Simulation summary

| crystal | symmetry | system | theory | remark | result | experiment |
|---|---|---|---|---|---|---|
| HfPdNiCu | Pmmm | - | PBEsol | - | transverse acoustic velocity v_T in polycrystalline form 2.051 km/s; elastic Debye temperature θ_D 285.4 K | - |
| Ag2ZnI4 | I-4 | - | HSE06 | - | bulk modulus 13 GPa | - |
| K2Li2SeTe | P4mm | - | PBEsol | - | mean atomic volume 26.3 A^3/atom | - |
| Sr4Mg4SiGe3 | Pm | - | HSE06 | - | theoretical bandgap energy 0.37 eV | - |
| Au6CdAg | Cmmm | - | MS-B86bl | doubtful: it includes the strain energy of another functional's geometry | E_f -0.09 eV per atom | - |
| TaNbC2 | R3m | - | SevenNet-0 (machine-learned potential) | - | lowest optical phonon frequency at Γ (imaginary shown as negative) 127.5 1/cm | - |
| Ga2Al3N5 | I4/mmm | shear strain of +3.6% between the [110] and [001] directions | HSE06 | - | theoretical bandgap energy 3.24 eV | Al0.6Ga0.4N (alloy, wurtzite, P63mc): band gap = 4.72 eV (film, 295 K, optical transmission) |
| SrMgNI | P-6m2 | - | HSEsol | - | theoretical bandgap energy 2.32 eV | - |
| Ta5Mo | Cmmm | - | PET-MAD-S 1.6 (machine-learned potential) | - | shear modulus (VRH average) 55.04 GPa; Young's modulus (Voigt–Reuss–Hill average) 147.4 GPa; ν_VRH 0.339; polycrystalline longitudinal sound velocity 3.804 km/s; transverse acoustic velocity v_T in polycrystalline form 1.877 km/s; elastic Debye temperature θ_D 240.6 K | - |
| Cu4Hg2SiGeS8 | Pm | - | CHGNet 0.3.0 (machine-learned potential) | - | mean atomic volume 20.0 A^3/atom | - |
| Cs2GeF2Cl4 | I4/mmm | - | r2SCAN+D3(BJ)-ATM | doubtful | direction-averaged hole mass m_h (harmonic mean) 1.639 mₑ | - |
| CuAl7 | Pmmm | - | HSE06 | - | theoretical bandgap energy 0.00 eV | - |
| NbNi6Sn | P4/mmm | - | HSE06 | without LO-TO splitting | highest optical phonon frequency at Γ 268 1/cm | - |
| ScRhIn5 | P4/mmm | - | r²SCAN | - | theoretical bandgap energy 0.00 eV | - |
| TiNbAu | P4/nmm | +2.4% uniaxial strain along [100] | r²SCAN | - | lowest optical phonon frequency at Γ (imaginary shown as negative) 81.17 1/cm | - |
| BSi2P | I-42d | - | PBEsol | without LO-TO splitting | highest optical phonon frequency at Γ 763 1/cm | - |
| Nb | Fddd | (010) in-plane biaxial strain of -0.75% | LDA | - | N(E) within ~0.2 eV of E_F 1.074 states/eV per atom; average Fermi velocity 5.836 10⁵ m/s; strain energy 1.576 meV per atom; mean in-plane stress (negative in compression) -1.579 GPa | - |
| TiCuZnIn | F-43m | - | optB88-vdW | - | average Fermi velocity 2.771 10⁵ m/s | - |
| La2ZnNiSb2 | P-6m2 | - | PBEsol | - | N(E) within ~0.2 eV of E_F 0.800 states/eV per atom; shear modulus (VRH average) 37.90 GPa; Young's modulus (Voigt–Reuss–Hill average) 97.98 GPa; C11 139.6 GPa; C12 81.66 GPa; C13 48.87 GPa | - |
| YScTe | P4/nmm | - | MACE-MPA-0 (machine-learned potential) | without LO-TO splitting | highest optical phonon frequency at Γ 221 1/cm | - |
| Zr2PdCu | P4/mmm | - | MACE-MPA-0 (machine-learned potential) | - | shear modulus (VRH average) 24.67 GPa; Young's modulus (Voigt–Reuss–Hill average) 69.03 GPa; C11 129.0 GPa; C12 104.2 GPa; C13 107.5 GPa; C33 127.6 GPa | - |
| LiLaSTe | P3m1 | - | LDA+SOC | - | lowest optical phonon frequency at Γ (imaginary shown as negative) 89.41 1/cm | - |
| Mg3Pd6Ag2Au | C2/m | (001) in-plane biaxial strain of +1.6% | EAM (force field) | doubtful: it relaxed to a cell whose proportions differ from the given one's by over 8% | mean atomic volume 16.9 A^3/atom | - |
| CuIn2SnBi | P3m1 | - | MACE-MPA-0 (machine-learned potential) | - | C44 18.72 GPa; ν_VRH 0.372; polycrystalline longitudinal sound velocity 2.716 km/s; transverse acoustic velocity v_T in polycrystalline form 1.226 km/s; elastic Debye temperature θ_D 137.8 K | - |
| NaLa2TaS2O4 | P1 | - | HSE06+BSE | doubtful | binding energy of the lowest zero-momentum exciton 0.407 eV; optical gap (lowest bright exciton) 3.435 eV; refractive index at 589 nm including excitonic effects 2.434 | - |
| Ta2V2CN | Imm2 | - | BEEF-vdW | - | N(E) within ~0.2 eV of E_F 0.848 states/eV per atom | - |
| NaBeAs | P6_3/mmc | - | LDA | - | mean atomic volume 17.7 A^3/atom | volume = 18.85 Å³/atom (diffraction) |
| Cu2GaBS4 | I-42m | - | r²SCAN | - | mean atomic volume 16.2 A^3/atom | - |
| In2Ga2BSb5 | I-4m2 | - | MACE-MPA-0 (machine-learned potential) | - | mean atomic volume 29.7 A^3/atom | - |
| B3N2P | I-4m2 | at 3 GPa | PBEsol | without LO-TO splitting | highest optical phonon frequency at Γ 1045 1/cm | - |
| CoAl2 | Fm-3m | - | PET-OMAD-S (machine-learned potential) | - | mean atomic volume 14.7 A^3/atom | - |
| Ta3Cr2 | I4/mmm | on the lattice of Ta3Mo2 | HSE06 | - | lowest optical phonon frequency at Γ (imaginary shown as negative) -57.60 1/cm | - |